Simulation summary

compound & symmetry & system & expt. & functional & remark & highest zone-center phonon frequency [cm-1] \\
\hline
Tl$_{4}$C$_{3}$ & R$\bar{3}$m, No. 166 & - & - & PET-OMat-S (machine-learned potential) & without LO-TO splitting & 406 \\
vanadium(IV) carbide (VC) & Fm$\bar{3}$m, No. 225 & with the lattice vectors of TiC & - & PET-OMAD-S (machine-learned potential) & without LO-TO splitting & 441 \\
HfVW & Imma, No. 74 & - & - & PET-OMat-S (machine-learned potential) & without LO-TO splitting & 317 \\
rhombohedral perovskite lanthanum aluminium oxide & - & +0.8% [1$\bar{1}$00] uniaxial strain & - & DFT (LDA) & without LO-TO splitting & 773 \\
Li6CSe & P-6m2 & - & - & PET-MAD-S 1.6 (machine-learned potential) & without LO-TO splitting & 560 \\
CaMgCl$_{4}$ & C2/m, No. 12 & +2% [010] uniaxial strain & - & PET-OMAD-S+D3(BJ) (machine-learned potential) & without LO-TO splitting & 323 \\
MoNiSiGe & Pmm2, No. 25 & - & - & PET-OMat-S (machine-learned potential) & without LO-TO splitting & 385 \\
NbCu & P-6m2 & - & - & SevenNet-0 (machine-learned potential) & without LO-TO splitting & 192 \\
ScInN2 & P4/mmm & - & - & PET-OMat-S+D3(BJ) (machine-learned potential) & without LO-TO splitting & 520 \\
NaLaO2 & R-3m & - & - & DFT-PBEsol & without LO-TO splitting & 416 \\
NiAs-type SnCu & - & -3% [0001] uniaxial strain & - & PET-OMat-S (machine-learned potential) & without LO-TO splitting & 244 \\
GeSiO$_{4}$ & Cmmm, No. 65 & biaxially strained by -1.5% in the (001) plane & - & PET-OMat-S (machine-learned potential) & without LO-TO splitting & 867 \\
Ga$_{3}$P$_{2}$Sb & P3m1, No. 156 & - & Ga3P2Sb (alloy, F-43m): highest zone-centre phonon 335 cm⁻¹ (film, Raman scattering) & DFT-PBE & without LO-TO splitting & 342 \\
BaSrFeBiSe$_{6}$ & F$\bar{4}$3m, No. 216 & - & - & MACE-MPA-0 (machine-learned potential) & without LO-TO splitting & 166 \\
Ga4TeSe2S & P3m1 & - & - & SevenNet-l3i5+D3(BJ) (machine-learned potential) & without LO-TO splitting & 286 \\
Se & P3121 & - & highest zone-centre phonon 236 cm⁻¹ (chain-structured selenium, powder, Raman spectroscopy) & PBE+D3(BJ) & without LO-TO splitting & 203 \\
Sr$_{2}$ZrPbO$_{6}$ & Fm$\bar{3}$m, No. 225 & - & - & DFT-PBEsol & without LO-TO splitting & 797 \\
germanium monophosphide (GeP) & - & nanosheet, biaxial in-plane strain ε = +2.25% & - & DFT-PBEsol & without LO-TO splitting & 358 \\
TaNbN$_{2}$ & P$\bar{3}$m1, No. 164 & - & - & PET-OMat-S (machine-learned potential) & without LO-TO splitting & 566 \\
half-Heusler ScAuSn & F$\bar{4}$3m, No. 216 & +3% [001] uniaxial strain, lateral dimensions fixed & - & CHGNet 0.3.0+D3(BJ) (machine-learned potential) & without LO-TO splitting & 113 \\
Ta$_{3}$NbSe$_{10}$ & Pmm2, No. 25 & - & - & SevenNet-0 (machine-learned potential) & without LO-TO splitting & 257 \\
AlBN2 & P3m1 & at 4 GPa & - & DFT-PBEsol & without LO-TO splitting & 1034 \\
Hf$_{2}$ZrS$_{2}$Se$_{4}$ & - & nanosheet, in-plane uniaxial ε = +1.5%, ⊥ shortest lattice translation & - & DFT-PBEsol & without LO-TO splitting & 299 \\
Cs$_{2}$YAgF$_{6}$ & Fm$\bar{3}$m, No. 225 & biaxially strained by +3% in the (110) plane & - & DFT-r2SCAN & without LO-TO splitting & 482 \\